Experimentally, In0.5Al0.5P (zincblende random alloy, F-43m) has a smallest direct gap of 2.6 eV (film, low-temperature optical absorption). QSGW gives AlInP2 [P-4m2, no. 115] ((100) plane strained biaxially by +3%) a computed electronic band gap of 2.05 eV.
In experiments on Ga0.75Al0.25As (alloy, F-43m), the band gap is 1.81 eV (film, 300 K, direct, reflectivity). hybrid DFT (HSE06) predicts that AlGa3As4 [P-43m, no. 215] (constrained to the Ga3AlP4 lattice) has a computed electronic band gap of 1.90 eV.
Experimentally, unstrained Cu3AsS4 (phase not stated) has a band gap of 1.24 eV (298 K). hybrid DFT (HSE06) gives Cu3AsS4 [P-43m] (+3% biaxial strain in the (111) plane) (remark: doubtful) a computed electronic band gap of 0.34 eV.
HSEsol gives Zn6AuPdIr4 [I4/mmm, no. 139] (uniaxial strain ε = +1% along [001]) a computed electronic band gap of 0.00 eV.
r2SCAN+D3(BJ) gives ZnMg3O4 [Pmmm, no. 47] ((001) plane strained biaxially by +2.4%) a computed electronic band gap of 3.56 eV.
hybrid DFT (HSE06) gives SnSi5 [I-4m2, no. 119] (uniaxial strain ε = +3.6% along [110]) a computed electronic band gap of 0.72 eV.
r2SCAN+rVV10 predicts that Pd2Si3 [P63/mmc, no. 194] (uniaxial strain ε = -1.2% along [0001]) has a computed electronic band gap of 0.00 eV.
hybrid DFT (HSE06) predicts that NaTl2TaO4 [Cm] has a computed electronic band gap of 3.81 eV.
hybrid DFT (HSE06) predicts that GaIn2AsSb2 [P3m1, no. 156] ((0001) plane strained biaxially by -1.5%) has a computed electronic band gap of 0.00 eV.
DD-r2SCANH predicts that IrAlF6 [R-3, no. 148] has a computed electronic band gap of 6.99 eV.
SCAN gives Al3BN3P [P3m1, no. 156] (constrained to the Ga3BN3P lattice) a computed electronic band gap of 1.59 eV.
GW (G0W0@r2SCAN) gives HfGeO4 [Cmmm, no. 65] ((001) plane strained biaxially by +2%) a computed electronic band gap of 3.61 eV.
DFT (PBEsol) predicts that Al2Ga3PAs4 [R3m, no. 160] (uniaxial strain ε = -0.8% along [11-20]) has a computed electronic band gap of 1.03 eV.
r2SCAN+rVV10 predicts that V2WC3 [Amm2, no. 38] has a computed electronic band gap of 0.00 eV.
DD-RSH-CAM predicts that GaKGeS4 [I-4, no. 82] (constrained to the KGaSnS4 lattice) has a computed electronic band gap of 4.62 eV.
GW (G0W0@PBEsol) gives Cs3Rb2AuSb2 [R-3m] a computed electronic band gap of 1.66 eV.